szmikite (MnSO4·H2O): theory against experiment

Volume
- calculated, r²SCAN+U: 10.72 Å³/atom
- calculated, r²SCAN+U+rVV10: 10.43 Å³/atom
- expt.: 10.59 Å³/atom (diffraction)

Density
- calculated, r²SCAN+U+rVV10: 2.99 g/cm³
- calculated, r²SCAN+U: 2.91 g/cm³
- expt.: 2.95 g/cm³ (szmikite)
- expt.: 2.845 g/cm³ (288 K, specific gravity)
- expt.: 2.942 g/cm³ (monoclinic, kieserite type, X-ray density)

Curie-Weiss temperature
- calculated, r²SCAN+U: -25 K
- expt.: -26 K (powder, magnetic susceptibility)

Néel temperature
- calculated, r²SCAN+U: 15 K
- expt.: 16 K (magnetic susceptibility)
- expt.: 15.8 K

Formation energy
- calculated, r²SCAN+U+rVV10: -1.601 eV/atom
- calculated, r²SCAN+U: -1.616 eV/atom
- expt.: -329.2 kcal/mol for MnSO4(H2O), or -1.586 eV/atom (formation enthalpy, 298 K, solution calorimetry)
- expt.: -1375 kJ/mol for MnSO4(H2O)1, or -1.583 eV/atom (formation enthalpy, szmikite, 298.15 K)